- Pb2ZrTiO6 [I4/m], +2.4% biaxial strain in the (001) plane, other dimensions held: MACE-MPA-0 (machine-learned potential) energy relative to the unstrained cell 16.15 meV/atom, mean in-plane stress, positive in tension 7.514 GPa
- cubic calcium titanium oxide: rSCAN volume 11.4 Å³/atom; vs expt.: CaTiO3 (Pnma): volume = 11.18 Å³/atom (diffraction)
- tetragonal Cu₂PbSnTe₄ [I-4, tetragonal]: PBE+D3 density of states within about 0.2 eV of the Fermi level 0.512 states/eV per atom
- orthorhombic Zn₂SSe [Pmn2₁, orthorhombic]: PET-OMAD-S (machine-learned potential) volume 20.7 Å³/atom
- trigonal GeNbAsO₆ [P312, trigonal]: PBE mean electron effective mass 0.61 m_e
- hcp nickel: r2SCAN volume 10.6 Å³/atom; vs expt.: Ni (Fm-3m): volume = 10.94 Å³/atom (293 K, diffraction)
- orthorhombic MnCuP [Pnma, orthorhombic], on the lattice of MnNiP: LDA density of states within about 0.4 eV of the Fermi level 0.590 states/eV per atom, spin polarisation near the Fermi level -29.98 %, largest spin moment on one atom 0.958 μB
- orthorhombic MgZnO₂ [Pmn2₁, orthorhombic]: PBE calculated smallest direct gap 1.822 eV; vs expt.: MgZnO2 (alloy, P63mc): band gap = 4.5 eV (film)